Calculated properties

WZrTi2Si8 (space group Amm2)
functional: PBE
theoretical bandgap energy: 0.00 eV

hafnium orthosilicate (space group C2)
functional: PBE
theoretical bandgap energy: 4.58 eV
experimental value: HfSiO4 (amorphous): band gap 6.0 eV

LaPd2Ga3 (space group P6/mmm), +1.2% biaxial strain in the (10-10) plane
functional: r2SCAN
theoretical bandgap energy: 0.00 eV

Mo4SSe4Te3 (space group P3m1), +1% biaxial strain in the (0001) plane
functional: PBEsol
theoretical bandgap energy: 0.00 eV

Ag2S (space group Cmcm), -0.8% biaxial strain in the (001) plane
functional: HSE06@PBE
theoretical bandgap energy: 2.18 eV
experimental value: unstrained Ag2S (P21/c): band gap 1.1 eV (approximate)

In2GeSiO7 (space group Cm), +2% biaxial strain in the (010) plane
functional: HSE06@PBE
theoretical bandgap energy: 4.13 eV

In5BN6 (space group R3)
functional: PBEsol
remark: doubtful: the gap is so narrow that the bands may be crossed or inverted
theoretical bandgap energy: 0.14 eV

CdBi2Te4, sheet
functional: HSE06
theoretical bandgap energy: 1.25 eV

Zn2Cd4Se3Te3 (space group P3m1)
functional: HSE06@PBE
theoretical bandgap energy: 0.89 eV

Sc3GaO6 (space group R3), on the lattice of In3GaO6
functional: PBE
theoretical bandgap energy: 3.87 eV

ThRh (space group Cmcm)
functional: LDA (VWN)
theoretical bandgap energy: 0.00 eV
experimental value: band gap 0 eV (B_f, a metal, no gap)

Li2CdSnSi2 (space group R3m)
functional: PBEsol
theoretical bandgap energy: 0.00 eV

Au2In6Sn (space group P-3m1), P-3m1 order with 17% unlike pairs
functional: r2SCAN
theoretical bandgap energy: 0.00 eV

calcite-type gallium borate (space group R-3c), +1.2% biaxial strain in the (0001) plane
functional: HSE06@PBE
theoretical bandgap energy: 5.81 eV

VCo2AlO6 (space group R3)
functional: PBE
remark: doubtful
theoretical bandgap energy: 0.00 eV

diamond (carbon), +1% biaxial strain in the (001) plane
functional: HSE06
theoretical bandgap energy: 4.98 eV
experimental value: unstrained C (diamond, Fd-3m): band gap 5.47 eV

Na2HCl (space group R-3m)
functional: HSE06@PBE
theoretical bandgap energy: 5.08 eV

SnGe3Te4 (space group C2/m), -3.6% uniaxial strain along [100]
functional: PBE
theoretical bandgap energy: 0.00 eV

SnGeBi4Se8, 2D form
functional: optB88-vdW
theoretical bandgap energy: 0.00 eV

La2YLuO6 (space group P3m1), -3% biaxial strain in the (0001) plane, other dimensions held
functional: B3LYP
theoretical bandgap energy: 5.40 eV

LaMn3Si2 (space group P6/mmm), spins ferromagnetic
functional: r2SCAN
theoretical bandgap energy: 0.00 eV

La2CrAlO6 (space group R-3)
functional: PBEsol
theoretical bandgap energy: 1.65 eV

TaNbP2 (space group Pmm2), +1% uniaxial strain along [100]
functional: r2SCAN
theoretical bandgap energy: 0.00 eV

Zn2GeSiN4 (space group P21), +4.5% biaxial strain in the (100) plane
functional: HSE06@PBE
theoretical bandgap energy: 3.13 eV